Calculated properties

r²SCAN gives NbTiN₂ (P4/mmm) a compression modulus of 311 GPa. rVV10 predicts that Ge4SSe2Te (Pm) has a compression modulus of 27 GPa. MACE-MPA-0+D3(BJ) (machine-learned potential) gives In3GaSe3S (P3m1) a compression modulus of 34 GPa. PBE+D3(BJ) gives ordered Zr₀.₅Ti₀.₅O₂ (P-3m1) a compression modulus of 71 GPa. When Zr0.5Ti0.5O2 (columbite-type (alpha-PbO2), disordered cations, Pbcn) is measured, the bulk modulus is 144 GPa (ceramic, 300 K, high-pressure x-ray diffraction). MACE-MPA-0 (machine-learned potential) predicts that Fe₃Ni₃AsP₂ (Pm) has a compression modulus of 164 GPa. PET-MAD-S 1.6 (machine-learned potential) predicts that trigonal Se (P3221) has a compression modulus of 7 GPa. Experiment gives it a bulk modulus of 9.097 GPa. SevenNet-l3i5 (machine-learned potential) predicts that IrCo2NiSi8 (R3m) has a compression modulus of 163 GPa. GGA-PBE gives Ga₃Al₂InN₃P₃ (P31m) a compression modulus of 104 GPa. EAM (force field) gives AgPtAu2 (P-6m2) a compression modulus of 150 GPa. PET-OMAD-S (machine-learned potential) predicts that B2 ScAl (Pm-3m) has a compression modulus of 74 GPa. PET-MAD-S 1.6 (machine-learned potential) predicts that TaRe₃S₄Te₄ (R3m) has a compression modulus of 66 GPa. SevenNet-0 (machine-learned potential) predicts that NbOSe (Cmmm) has a compression modulus of 128 GPa. PBE+D3(BJ) predicts that NiSbTe₄ (P2/m) has a compression modulus of 58 GPa. MACE-MPA-0 (machine-learned potential) gives LiAgS (F-43m) a compression modulus of 48 GPa. MACE-MPA-0 (machine-learned potential) gives Cr₂WHfN₄ (P3m1) a compression modulus of 262 GPa. PET-OMat-S+D3(BJ) (machine-learned potential) gives ordered In₀.₂₅Ga₀.₇₅Te (P3m1) a compression modulus of 28 GPa.